C4H8N10O8 (P-1), at 3 GPa
functional: HSEsol
computed smallest direct gap: 3.745 eV
hole mass (harmonic mean over directions): 3.529 m_e

orthorhombic Se (C2221, no. 20), uniaxial [010] strain of -3%, laterally clamped
functional: QSGW
computed smallest direct gap: 2.209 eV
observed: unstrained Se (P3221): smallest direct gap 1.95 eV (at an unstated temperature)